compound; symmetry; case; functional; remark; result; observed
CoCuAsO₄; Cmcm, orthorhombic; -; PBE+U; -; net magnetization 0.0 μB per atom; -
chalcopyrite-type ZnGeP₂; -; -2% biaxial strain in the (001) plane; GGA-PBE; -; atomic volume 20 Å³ per atom; unstrained ZnGeP2 (I-42d): volume 20.05 Å³/atom (diffraction)
Zn₂Mg₂S₃Se; P3m1, trigonal; -; GGA-PBE; -; effective mass of electrons 0.19 m₀; -
CuAu-ordered Ga₂PAs; P4̄m2, tetragonal; +2% biaxial strain in the (100) plane, other dimensions held; LDA; -; theoretical electronic band gap 0.6 eV; unstrained Ga2PAs (alloy, F-43m): band gap 2.0 eV (300 K)
B₄N₃Sb; Cm, monoclinic; -; GGA-PBE; -; atomic volume 11 Å³ per atom; -
SnGe₃C₄; C2/m, monoclinic; -; PW91; doubtful: it includes the strain energy of another functional's geometry; energy relative to the Pm ordering -9.537 meV atom⁻¹; -
FeMnTe₂; P3̄m1, trigonal; -; r²SCAN; doubtful; "mean density of states in a window of roughly ±0.2 eV centred on EF 0.361 states/eV per atom; spin polarization near the Fermi level 50.44 %"; -
L12 AuPd₃; -; -; GGA-PBEsol; -; atomic volume 15 Å³ per atom; -
Sn₂LaKO₆; P4/mmm, tetragonal; +2.25% shear strain between [110] and [001]; GGA-PBEsol; -; "mean NN distance 2.179 Å; minimum first-shell coordination distance d_min of Sn 2.007 Å; longest Sn bond length in the first coordination shell 2.072 Å"; -
InPS₄; I4̄, tetragonal; -; r²SCAN; -; "Voigt–Reuss–Hill shear modulus 13.17 GPa; modulus of elasticity (Hill average) 32.96 GPa; stiffness matrix element C11 38.11 GPa; stiffness matrix element C12 5.16 GPa; stiffness matrix element C13 20.65 GPa"; C11 43.68 GPa (Brillouin scattering), C12 8.9 GPa (Brillouin scattering), C13 26.6 GPa (Brillouin scattering)
α-Ta; -; -; GGA-PBEsol; -; "mean density of states in a window of roughly ±0.2 eV centred on EF 1.356 states/eV per atom; mean magnitude of the group velocity on the Fermi surface 5.896 10⁵ m/s"; -
NbTaLi₂O₆; R3, rhombohedral; +4.5% shear strain between [1-100] and [11-20]; GGA-PBEsol; -; "mean NN distance 1.922 Å; minimum first-shell coordination distance d_min of O 1.880 Å; longest O bond length in the first coordination shell 2.323 Å"; -
SnGeO₄; Cmmm, orthorhombic; at 5 GPa; rigid-ion Morse (force field); -; atomic volume 10 Å³ per atom; -
Al₂GaP₂N; Imm2, orthorhombic; -; GGA-PBEsol; -; bulk modulus B 107 GPa; -
CuYOS; Pmm2, orthorhombic; +1.6% biaxial strain in the (001) plane; r²SCAN; -; "strain energy per atom 5.150 meV atom⁻¹; mean biaxial stress (tension positive) 3.129 GPa"; -
AlBNAs; P6̄m2, hexagonal; +0.5% biaxial strain in the (0001) plane; HSE06@PBE; -; theoretical smallest valence-to-conduction band gap at the same k-point 1.328 eV; -
Al₇SrBaGe; P4mm, tetragonal; +1% biaxial strain in the (001) plane; PET-OMat-S (machine-learned potential); -; "strain energy per atom 1.123 meV atom⁻¹; mean biaxial stress (tension positive) 0.798 GPa"; -
Ni6MgAlC2; P4/mmm; -; MACE-MPA-0 (machine-learned potential); -; atomic volume 11 Å³ per atom; -
low-temperature monoclinic BiPO₄; -; -; GGA-PBEsol; -; mean distance d_avg of the 4 nearest atoms from the P site 1.561 Å; -
In2AlAs3; P-3m1; -; GGA-PBEsol; -; "density ρ 6.304 g/cm^3; mean NN distance 2.736 Å; unit-cell parameter a 3.923 Å; lattice constant c 19.02 Å; mean distance d_avg of the 6 nearest atoms from the As site 2.767 Å"; -
BiPtLa; P6̄m2, hexagonal; at 2 GPa; MACE-MPA-0 (machine-learned potential); -; atomic volume 26 Å³ per atom; -
Mn₂ZnO₄; Imma, orthorhombic; +0.5% biaxial strain in the (001) plane; MS2; -; largest local magnetic moment (spin contribution) 4.195 μB; -
HgLiP; F4̄3m, cubic; +3% biaxial strain in the (111) plane; r2SCAN+D3(BJ); doubtful: the gap is so narrow that the bands may be crossed or inverted; theoretical electronic band gap 0.1 eV; -
Mo₃NbS₇Se; Pm, monoclinic; -3% biaxial strain in the (001) plane; r2SCAN+D3(BJ); -; "mean density of states in a window of roughly ±0.4 eV centred on EF 0.307 states/eV per atom; strain energy per atom 30.31 meV atom⁻¹; mean biaxial stress (tension positive) -8.877 GPa"; -
Cr₂CuAgSe₄; Cm, monoclinic; +3% biaxial strain in the (001) plane; MACE-MPA-0 (machine-learned potential); -; atomic volume 21 Å³ per atom; -
PbSiGe2; P3m1; -2% biaxial strain in the (11-20) plane; GGA-PBE; -; "mean density of states in a window of roughly ±0.2 eV centred on EF 0.172 states/eV per atom; strain energy per atom 6.441 meV atom⁻¹; mean biaxial stress (tension positive) -1.960 GPa"; -
HgMg₃Se₂Te₂; Pmmm, orthorhombic; -; PET-OMat-S (machine-learned potential); -; ΔHf -0.7 eV/atom; -
NbP; P6̄m2, hexagonal; -; GGA-PBE; -; "density ρ 6.418 g/cm^3; mean NN distance 2.546 Å; unit-cell parameter a 3.330 Å; lattice constant c 3.339 Å; mean distance d_avg of the 6 nearest atoms from the P site 2.546 Å"; NbP (tetragonal, I41md): density 6.5 g/cm³ (298 K)
AlGa₃In₂Sb₆; P3m1, trigonal; -; LDA; -; atomic volume 30 Å³ per atom; -
CoCdO₂; P4̄m2, tetragonal; -0.5% uniaxial strain along [110]; GGA-PBEsol; -; atomic volume 13 Å³ per atom; -
trirutile-type MoLi₂F₆; -; -; GGA-PBEsol; doubtful; "mean density of states in a window of roughly ±0.4 eV centred on EF 0.406 states/eV per atom; spin polarization near the Fermi level 99.95 %; largest local magnetic moment (spin contribution) 1.687 μB"; -
NaKH₂S₂; Pm, monoclinic; -1.5% biaxial strain in the (001) plane; LDA; -; theoretical electronic band gap 2.6 eV; -